DFT results

potassium hexafluoroiridate(V) in R-3m; DFT (PBEsol); G_Hill: 6.30 GPa; Young's modulus E in the Hill approximation: 16.78 GPa; elastic stiffness constant C11: 26.57 GPa; elastic stiffness constant C12: 16.33 GPa; elastic stiffness constant C13: 8.62 GPa; elastic stiffness constant C33: 29.50 GPa
α-tin monosulfide in Pnma, +2.4% (010) biaxial strain, out-of-plane dimension fixed; vdW-DF-cx (remark: doubtful: it relaxed to a cell whose proportions differ from the given one's by over 8%); calculated band gap Eg: 0.71 eV; vs lab value: unstrained SnS (alpha-SnS, orthorhombic Pnma): band gap = 1.05 eV
NbCr2Si in Ama2, constrained to the Ta2NbSi lattice; DFT (PBEsol) (remark: doubtful); nearest-neighbor distance averaged over all atoms: 2.593 Å; average distance from the Cr site to its 14 nearest neighbors: 2.944 Å
Nb2FeZn3 in R-3m; r2SCAN meta-GGA; near-Fermi-level density of states (DOS, window half-width ≈ 0.4 eV): 0.748 states/eV per atom; largest single-site spin moment (m_max): 2.659 μ_B
ordered Rb0.5Cs0.5AgAuP in C2; rev-vdW-DF2; average volume per atom: 32.6 Å³ per atom
LiZnSO4F in C2/c; evGW@r²SCAN; calculated band gap Eg: 8.98 eV
Ti2GeN in R-3m; SevenNet-0 (machine-learned potential); ΔHf: -1.26 eV atom⁻¹
zinc silicon nitride in R-3m; DFT (PBEsol); directional harmonic mean hole mass ⟨1/mh*⟩⁻¹: 0.667 m₀; G_Hill: 127.7 GPa; Young's modulus E in the Hill approximation: 327.7 GPa; elastic stiffness constant C11: 546.7 GPa; elastic stiffness constant C12: 133.7 GPa
HfNb2TaC4 in P2/m; HSE06 hybrid DFT; near-Fermi-level density of states (DOS, window half-width ≈ 0.2 eV): 0.264 states/eV per atom
Pb2CdI6 in P-31m, at 3 gigapascals; r²SCAN+rVV10; average volume per atom: 35.8 Å³ per atom
SrCaTiPtO6 in I-4; SCAN+rVV10 (remark: doubtful: the cell and its end members may not have kept one structure); Sr2TiPtO6–Ca2TiPtO6 mixing energy (I4/m endmembers as reference): 6.285 meV per atom
Nb3C in Cmcm; HSE06 hybrid DFT; calculated band gap Eg: 0.00 eV
TaWN in P4/nmm; DFT (PBEsol); average volume per atom: 12.3 Å³ per atom
MgZrTa in Cmme; TM; near-Fermi-level density of states (DOS, window half-width ≈ 0.2 eV): 0.983 states/eV per atom
Y2Ni3P4 in P-4m2; r2SCAN meta-GGA; phonon-limited basal-plane resistivity at 300 K: 28.05 μΩ-cm; ρc (phonon-limited, 300 K): 44.60 μΩ-cm; λe-ph: 0.322; conduction-electron mean free path at 300 K: 7.039 nm
seleninyl fluoride in P21/m, at 2 gigapascals; sX-LDA; calculated direct gap Eg,dir: 5.360 eV
BeCdGe2As4 in I-4, +1% uniaxial strain along [001]; DFT (PBEsol) (remark: without LO-TO splitting); highest-frequency Γ mode without LO–TO splitting: 481 cm-1
BaSi2 in P6/mmm, -0.5% uniaxial strain along [11-20]; BEEF-vdW; average volume per atom: 25.3 Å³ per atom; vs lab value: unstrained BaSi2 (P6/mmm): volume = 26.87 Å³/atom (diffraction)
antifluorite lithium telluride in Fm-3m; DFT (PBEsol); average lattice thermal conductivity at 300 K: 8.902 W/m·K; average κL at 300 K (isotopically pure): 9.673 W/m·K
GaSbTe3 in P21/m; r2SCAN meta-GGA (remark: doubtful: the gap is so narrow that the bands may be crossed or inverted); calculated band gap Eg: 0.05 eV
LaSc3S4 in Pm-3m, +1.5% biaxial strain in the (001) plane, other dimensions held; DFT (PBEsol); wavenumber of the lowest-lying optical phonon at the Brillouin zone centre (negative if imaginary): 88.49 cm-1
Zr2TaB6 in P6/mmm; MS1; average volume per atom: 9.8 Å³ per atom
LaNiGe3 in Fmm2; HSE12s; calculated band gap Eg: 0.00 eV
MgZnO2 in P-4m2, at 3 GPa; QSGW; calculated band gap Eg: 5.65 eV; vs lab value: Mg0.5Zn0.5O (alloy): band gap = 4.5 eV (film)